Calculated properties

NaCl-type yttrium monoselenide
functional: DFT (r2SCAN)
single-crystal elastic constant C44: 16.53 GPa
Poisson's ratio (Voigt–Reuss–Hill average): 0.317
polycrystalline longitudinal elastic wave velocity v<sub>l</sub>: 4.759 km/s
isotropic aggregate V<sub>S</sub>: 2.462 km/s
θ<sub>D</sub> from elastic constants: 284.9 K

Mn<sub>3</sub>Cu<sub>3</sub>Sn<sub>2</sub> in No. 99
functional: PET-OMat-S (machine-learned potential)
single-crystal elastic constant C44: 55.63 GPa

In<sub>2</sub>S<sub>3</sub> (indium sulfide) in No. 166
functional: SevenNet-l3i5+D3(BJ) (machine-learned potential)
single-crystal elastic constant C44: 9.67 GPa
Poisson's ratio (Voigt–Reuss–Hill average): 0.307

L12 Pt<sub>3</sub>In
functional: DFT (PBE)
single-crystal elastic constant C44: 81.80 GPa
Poisson's ratio (Voigt–Reuss–Hill average): 0.352
polycrystalline longitudinal elastic wave velocity v<sub>l</sub>: 4.018 km/s
isotropic aggregate V<sub>S</sub>: 1.919 km/s
θ<sub>D</sub> from elastic constants: 252.0 K
experiment: Debye temperature = 272 K (Cu3Au type, calorimetric, extrapolated to 0 K)

PtNi<sub>3</sub>CuAl<sub>3</sub> in No. 99
functional: PET-OMat-S (machine-learned potential)
single-crystal elastic constant C44: 109.8 GPa
Poisson's ratio (Voigt–Reuss–Hill average): 0.341
polycrystalline longitudinal elastic wave velocity v<sub>l</sub>: 5.330 km/s
isotropic aggregate V<sub>S</sub>: 2.616 km/s
θ<sub>D</sub> from elastic constants: 377.5 K

Zn5STe4 in R3m
functional: Stillinger-Weber (force field)
single-crystal elastic constant C44: 23.16 GPa
Poisson's ratio (Voigt–Reuss–Hill average): 0.329
polycrystalline longitudinal elastic wave velocity v<sub>l</sub>: 4.394 km/s
isotropic aggregate V<sub>S</sub>: 2.218 km/s
θ<sub>D</sub> from elastic constants: 248.2 K

Sn<sub>3</sub>CGe<sub>2</sub> in No. 119
functional: PET-OMAD-S (machine-learned potential)
single-crystal elastic constant C44: 34.02 GPa

Pb<sub>3</sub>HfTi<sub>2</sub>O<sub>9</sub> in No. 164
functional: MACE-MPA-0 (machine-learned potential)
single-crystal elastic constant C44: 72.14 GPa
Poisson's ratio (Voigt–Reuss–Hill average): 0.251
polycrystalline longitudinal elastic wave velocity v<sub>l</sub>: 5.157 km/s
isotropic aggregate V<sub>S</sub>: 2.974 km/s
θ<sub>D</sub> from elastic constants: 415.1 K

BaAuBi in No. 194
functional: DFT (r2SCAN)
single-crystal elastic constant C44: 20.93 GPa
Poisson's ratio (Voigt–Reuss–Hill average): 0.268
polycrystalline longitudinal elastic wave velocity v<sub>l</sub>: 2.893 km/s
isotropic aggregate V<sub>S</sub>: 1.630 km/s
θ<sub>D</sub> from elastic constants: 168.2 K

GaScO<sub>3</sub> in No. 167
functional: MACE-MPA-0 (machine-learned potential)
single-crystal elastic constant C44: 62.90 GPa
Poisson's ratio (Voigt–Reuss–Hill average): 0.292
polycrystalline longitudinal elastic wave velocity v<sub>l</sub>: 7.029 km/s
isotropic aggregate V<sub>S</sub>: 3.810 km/s
θ<sub>D</sub> from elastic constants: 552.9 K

LiBS<sub>2</sub> (lithium metathioborate) in No. 122
functional: PET-OMat-S+D3(BJ) (machine-learned potential)
single-crystal elastic constant C44: 55.42 GPa
Poisson's ratio (Voigt–Reuss–Hill average): 0.286
polycrystalline longitudinal elastic wave velocity v<sub>l</sub>: 7.212 km/s
isotropic aggregate V<sub>S</sub>: 3.946 km/s
θ<sub>D</sub> from elastic constants: 540.5 K

CaMg<sub>2</sub>Sb<sub>2</sub> in No. 164
functional: PET-OMAD-S (machine-learned potential)
single-crystal elastic constant C44: 28.77 GPa
Poisson's ratio (Voigt–Reuss–Hill average): 0.227
polycrystalline longitudinal elastic wave velocity v<sub>l</sub>: 4.345 km/s
isotropic aggregate V<sub>S</sub>: 2.582 km/s
θ<sub>D</sub> from elastic constants: 281.3 K
experiment: longitudinal speed of sound = 4.33 km/s (polycrystal), transverse speed of sound = 2.716 km/s (polycrystal)

Zr<sub>4</sub>CP<sub>4</sub> in No. 139
functional: PET-OMAD-S (machine-learned potential)
remark: doubtful: the cell is unstable against strain in DFT
single-crystal elastic constant C44: 3.69 GPa

Ga4SbAs2P in P-42m
functional: GFN1-xTB (tight binding)
single-crystal elastic constant C44: 36.32 GPa
Poisson's ratio (Voigt–Reuss–Hill average): 0.294
empirically estimated Vickers hardness: 4.299 GPa
polycrystalline longitudinal elastic wave velocity v<sub>l</sub>: 4.476 km/s
isotropic aggregate V<sub>S</sub>: 2.419 km/s
θ<sub>D</sub> from elastic constants: 275.6 K

NbWCrSi<sub>6</sub> in No. 107
functional: PET-OMat-S (machine-learned potential)
single-crystal elastic constant C44: 167.5 GPa
Poisson's ratio (Voigt–Reuss–Hill average): 0.198
polycrystalline longitudinal elastic wave velocity v<sub>l</sub>: 7.451 km/s
isotropic aggregate V<sub>S</sub>: 4.572 km/s
θ<sub>D</sub> from elastic constants: 630.8 K

Sc<sub>2</sub>InAlN<sub>4</sub> in No. 123
functional: PET-OMAD-S (machine-learned potential)
single-crystal elastic constant C44: 131.8 GPa
Poisson's ratio (Voigt–Reuss–Hill average): 0.226
polycrystalline longitudinal elastic wave velocity v<sub>l</sub>: 8.205 km/s
isotropic aggregate V<sub>S</sub>: 4.881 km/s
θ<sub>D</sub> from elastic constants: 724.4 K

Fe2RuNi2 in R-3m
functional: MACE-MPA-0 (machine-learned potential)
single-crystal elastic constant C44: 61.29 GPa

TaAs in I41md
functional: DFT (PBEsol)
single-crystal elastic constant C44: 88.79 GPa

Ga<sub>2</sub>AlN<sub>3</sub> in No. 119
functional: SevenNet-l3i5 (machine-learned potential)
single-crystal elastic constant C44: 143.6 GPa
Poisson's ratio (Voigt–Reuss–Hill average): 0.270
empirically estimated Vickers hardness: 14.60 GPa
polycrystalline longitudinal elastic wave velocity v<sub>l</sub>: 7.769 km/s
isotropic aggregate V<sub>S</sub>: 4.364 km/s
θ<sub>D</sub> from elastic constants: 643.1 K

CoCuAl<sub>2</sub> in No. 123
functional: PET-OMat-S (machine-learned potential)
single-crystal elastic constant C44: 111.3 GPa

Sn<sub>2</sub>PbSi<sub>2</sub> in No. 160
functional: SevenNet-0 (machine-learned potential)
single-crystal elastic constant C44: 10.39 GPa
Poisson's ratio (Voigt–Reuss–Hill average): 0.387
polycrystalline longitudinal elastic wave velocity v<sub>l</sub>: 3.416 km/s
isotropic aggregate V<sub>S</sub>: 1.469 km/s
θ<sub>D</sub> from elastic constants: 157.8 K

Hg4Zn4S3Te5 in P3m1
functional: PET-MAD-S 1.6+D3(BJ) (machine-learned potential)
single-crystal elastic constant C44: 15.58 GPa
Poisson's ratio (Voigt–Reuss–Hill average): 0.343
polycrystalline longitudinal elastic wave velocity v<sub>l</sub>: 3.329 km/s
isotropic aggregate V<sub>S</sub>: 1.629 km/s
θ<sub>D</sub> from elastic constants: 179.9 K

In<sub>6</sub>As<sub>5</sub>N in No. 157
functional: PET-OMat-S+D3(BJ) (machine-learned potential)
single-crystal elastic constant C44: 20.98 GPa
Poisson's ratio (Voigt–Reuss–Hill average): 0.314
empirically estimated Vickers hardness: 3.839 GPa
polycrystalline longitudinal elastic wave velocity v<sub>l</sub>: 4.036 km/s
isotropic aggregate V<sub>S</sub>: 2.102 km/s
θ<sub>D</sub> from elastic constants: 236.7 K

CdMg<sub>3</sub>S<sub>3</sub>Te in No. 156
functional: PET-OMAD-S (machine-learned potential)
single-crystal elastic constant C44: 12.58 GPa
Poisson's ratio (Voigt–Reuss–Hill average): 0.363
polycrystalline longitudinal elastic wave velocity v<sub>l</sub>: 4.568 km/s
isotropic aggregate V<sub>S</sub>: 2.117 km/s
θ<sub>D</sub> from elastic constants: 241.2 K

LaAl<sub>6</sub> in No. 125
functional: MACE-MPA-0 (machine-learned potential)
single-crystal elastic constant C44: 25.48 GPa
Poisson's ratio (Voigt–Reuss–Hill average): 0.359
polycrystalline longitudinal elastic wave velocity v<sub>l</sub>: 5.545 km/s
isotropic aggregate V<sub>S</sub>: 2.601 km/s
θ<sub>D</sub> from elastic constants: 318.9 K

PdNiCu<sub>2</sub>Sn<sub>4</sub> in No. 164
functional: SevenNet-l3i5 (machine-learned potential)
single-crystal elastic constant C44: 36.26 GPa
Poisson's ratio (Voigt–Reuss–Hill average): 0.414

Ti<sub>3</sub>Si<sub>5</sub>C<sub>8</sub> in No. 81
functional: PET-OMAD-S (machine-learned potential)
single-crystal elastic constant C44: 98.60 GPa
Poisson's ratio (Voigt–Reuss–Hill average): 0.316
polycrystalline longitudinal elastic wave velocity v<sub>l</sub>: 9.237 km/s
isotropic aggregate V<sub>S</sub>: 4.787 km/s
θ<sub>D</sub> from elastic constants: 709.9 K

rock salt vanadium carbide
functional: AM05
single-crystal elastic constant C44: 198.5 GPa
Poisson's ratio (Voigt–Reuss–Hill average): 0.217
polycrystalline longitudinal elastic wave velocity v<sub>l</sub>: 10.31 km/s
isotropic aggregate V<sub>S</sub>: 6.197 km/s
θ<sub>D</sub> from elastic constants: 992.4 K
experiment: Poisson's ratio = 0.22 (cubic)

Pb3Sn in P-4m2
functional: PET-MAD-S 1.6 (machine-learned potential)
single-crystal elastic constant C44: 16.15 GPa
Poisson's ratio (Voigt–Reuss–Hill average): 0.337
polycrystalline longitudinal elastic wave velocity v<sub>l</sub>: 2.561 km/s
isotropic aggregate V<sub>S</sub>: 1.269 km/s
θ<sub>D</sub> from elastic constants: 124.2 K

ordered WS<sub>1.75</sub>Te<sub>0.25</sub> in No. 156
functional: PET-OMAD-S+D3(BJ) (machine-learned potential)
single-crystal elastic constant C44: 27.57 GPa
Poisson's ratio (Voigt–Reuss–Hill average): 0.230

HfCrCN in R3m
functional: MACE-MPA-0 (machine-learned potential)
single-crystal elastic constant C44: 127.3 GPa
Poisson's ratio (Voigt–Reuss–Hill average): 0.280
polycrystalline longitudinal elastic wave velocity v<sub>l</sub>: 6.108 km/s
isotropic aggregate V<sub>S</sub>: 3.374 km/s
θ<sub>D</sub> from elastic constants: 519.6 K

Pd in Fm-3m
functional: DFT (PBEsol)
single-crystal elastic constant C44: 77.62 GPa
Poisson's ratio (Voigt–Reuss–Hill average): 0.379
polycrystalline longitudinal elastic wave velocity v<sub>l</sub>: 4.774 km/s
isotropic aggregate V<sub>S</sub>: 2.108 km/s
θ<sub>D</sub> from elastic constants: 290.3 K
experiment: C44 = 71.73 GPa (fcc, single crystal, 300 K, adiabatic), Poisson's ratio = 0.394 (fcc, 298 K, annealed), longitudinal speed of sound = 4540 m/s (fcc, 293 K), transverse speed of sound = 2.005 km/s (cubic, 0 K), Debye temperature = 275 K (from elastic constants, elastic constants extrapolated to 0 K)